CTe₂ (space group R-3c), at a pressure of 1 GPa
functional: HSE06+D3
V/N: 33 Å³ per atom

antiperovskite Ca3SnO (space group Pm-3m)
functional: PBEsol+D3(BJ)
V/N: 21 Å³ per atom
experiment: volume = 22.59 Å³/atom (diffraction)

In₇Te (space group Fm-3m), under uniaxial strain of +1.5% in the [110] direction
functional: PBEsol
remark: doubtful: the k-mesh, or the interpolation on it, may be too coarse
V/N: 27 Å³ per atom

ordered GaP₀.₅As₀.₅ (space group Cm)
functional: PET-OMat-S (machine-learned potential)
V/N: 22 Å³ per atom